Formula	Space group	Case	Functional	Result	measured
Hf3TiC2N2	No. 99	-	PBEsol	density of states N(E) averaged over approximately E_F ± 0.2 eV 0.240 states/eV per atom; G_VRH 198.4 GPa; VRH-averaged elastic modulus E 475.5 GPa; elastic constant C11 515.1 GPa; elastic constant C12 163.6 GPa; elastic constant C13 105.6 GPa	-
MgZrAg	No. 194	-	r2SCAN	density of states N(E) averaged over approximately E_F ± 0.2 eV 0.513 states/eV per atom; direction-averaged ω_p 3.971 eV; in-plane Drude plasma frequency 2.390 eV; intraband plasma energy for polarisation parallel to the c axis 5.990 eV; direction-averaged resistivity scaling figure of merit (ρ_0λ) 16.77 10⁻¹⁶ Ω m²; resistivity–mean free path product in the basal plane 31.92 10⁻¹⁶ Ω m²	-
HfPt2Au	No. 139	+1% biaxial strain parallel to (001), zero out-of-plane strain	r2SCAN	density of states N(E) averaged over approximately E_F ± 0.2 eV 0.276 states/eV per atom; mean Fermi speed 7.127 10⁵ m/s; E_strain 4.729 meV per atom; avg. in-plane stress (+ = tension) 4.495 GPa	-
ScMg6Y	No. 123	-	LDA	density of states N(E) averaged over approximately E_F ± 0.2 eV 0.949 states/eV per atom	-
TbRu2B2	No. 139	-	r2SCAN	density of states N(E) averaged over approximately E_F ± 0.2 eV 1.221 states/eV per atom; spin polarization near E_F -65.32 %; largest on-site spin moment 5.984 μB	-
Ba2LaS3	P-3m1	on the lattice of Ca2LaS3	r2SCAN	density of states N(E) averaged over approximately E_F ± 0.2 eV 0.250 states/eV per atom	-
AlCu	No. 141	-	SCAN	density of states N(E) averaged over approximately E_F ± 0.2 eV 0.341 states/eV per atom; mean Fermi speed 9.239 10⁵ m/s	-
Pd	Fm-3m	-1.6% biaxial strain in the (110) plane	AM05	density of states N(E) averaged over approximately E_F ± 0.2 eV 2.130 states/eV per atom; mean Fermi speed 3.083 10⁵ m/s; direction-averaged ω_p 7.655 eV; direction-averaged resistivity scaling figure of merit (ρ_0λ) 4.004 10⁻¹⁶ Ω m²; E_strain 5.857 meV per atom; avg. in-plane stress (+ = tension) -4.058 GPa	unstrained Pd (Fm-3m): plasma energy = 5.46 eV (Drude fit by eye to infrared optical constants)